Computed values

* Co$_2$Ni$_3$Cu$_2$ in Cm, #8: PET-OMat-S (machine-learned potential) volume per atom 11 Å3/atom
* ordered Hf$_{0.2}$Zr$_{0.8}$O$_2$ in R-3m, #166, at 6 GPa: SevenNet-l3i5 (machine-learned potential) volume per atom 11 Å3/atom
* Na$_3$YBr$_6$ in Fm-3m, #225, at 6 GPa: PET-MAD-S 1.6 (machine-learned potential) volume per atom 29 Å3/atom
* HfZrGe$_2$O$_8$ in C222, #21: DFT (r2SCAN) volume per atom 12 Å3/atom
* NaTl in Fd-3m, #227: DFT-PBE volume per atom 28 Å3/atom [observed: volume 25.97 Å³/atom (diffraction)]
* SrPbSn2O6 in Pmn21: SevenNet-l3i5 (machine-learned potential) volume per atom 14 Å3/atom
* B2 ScRu in Pm-3m: DFT-PBE volume per atom 17 Å3/atom [observed: volume 16.43 Å³/atom (diffraction)]
* Bi$_2$Fe$_2$Co$_2$O$_9$ in P2$_1$/c, #14: PBE+U volume per atom 14 Å3/atom
* ordered Cd$_{0.2}$Hg$_{0.8}$Se in I-4m2, #119: Stillinger-Weber (force field) volume per atom 28 Å3/atom
* TaNbMo$_4$P$_6$ in Cm, #8: DFT-PBEsol volume per atom 15 Å3/atom
* ordered Ge$_{1.5}$Si$_{1.5}$N$_4$ in C2, #5: PET-OMat-S (machine-learned potential) volume per atom 11 Å3/atom
* B2 TiPd in Pm-3m: PW91 volume per atom 16 Å3/atom [observed: volume 16.08 Å³/atom (diffraction)]
* alpha-Sc, +1.5% biaxial strain in the (10-10) plane: MACE-MPA-0 (machine-learned potential) volume per atom 25 Å3/atom [observed: unstrained Sc (P63/mmc): volume 24.81 Å³/atom (diffraction)]
* YMo$_4$N$_5$ in P4/mmm, #123, -1.5% uniaxial strain along [001]: DFT-PBEsol volume per atom 17 Å3/atom
* Zn$_4$InGaO$_7$ in P6$_3$/mmc, #194, -2.4% biaxial strain in the (0001) plane: DFT-PBE volume per atom 12 Å3/atom
* LuLaRu$_6$Si$_4$ in P6/mmm, #191, at 3 GPa: DFT (r2SCAN) volume per atom 16 Å3/atom
* ordered Ga$_{0.5}$Al$_{0.5}$As in P3m1, #156: DFT-PBE volume per atom 24 Å3/atom
* spinel NiCo$_2$S$_4$: DFT (r2SCAN) volume per atom 14 Å3/atom
* Cu2ZrP2 in P-3m1, +1.6% biaxial strain in the (0001) plane: DFT-PBEsol volume per atom 15 Å3/atom
* TaNbCN in P3m1, #156, -3.6% biaxial strain in the (10-10) plane: PET-MAD-S 1.6 (machine-learned potential) volume per atom 13 Å3/atom
* AlTaO$_4$ in Cmc2$_1$, #36: DFT-PBE volume per atom 12 Å3/atom [observed: AlTaO4 (C2/m): volume 11.73 Å³/atom (diffraction)]
* AuSbAsCl in R3m, #160: DFT-PBEsol volume per atom 24 Å3/atom
* HgCdSTe in R3m: DFT (LDA) volume per atom 28 Å3/atom
* HfNbTa$_2$Si$_2$ in Amm2, #38, at 6 GPa: DFT (r2SCAN) volume per atom 16 Å3/atom
* Ba$_4$PbTi$_5$O$_{15}$ in P4/mmm, #123, -1% uniaxial strain along [110]: MACE-MPA-0 (machine-learned potential) volume per atom 13 Å3/atom
* TaNb3P4 in Imm2: DFT (r2SCAN) volume per atom 16 Å3/atom
* Li$_4$AgF$_5$ in C2/m, #12, -1.5% biaxial strain in the (001) plane: DFT-PBE volume per atom 10 Å3/atom
* HfCuGe in I4/mmm: PET-MAD-S 1.6 (machine-learned potential) volume per atom 16 Å3/atom
* Rh2NiCu in Cm: DFT (LDA) volume per atom 12 Å3/atom
* gupeiite (Fe$_3$Si): MACE-MPA-0 (machine-learned potential) volume per atom 11 Å3/atom [observed: volume 11.34 Å³/atom (diffraction)]
* Fe$_2$Si in P6$_3$/mmc, #194: DFT-PBEsol volume per atom 11 Å3/atom
* ordered CdSe$_{0.75}$Te$_{0.25}$ in P3m1, #156: Stillinger-Weber (force field) volume per atom 29 Å3/atom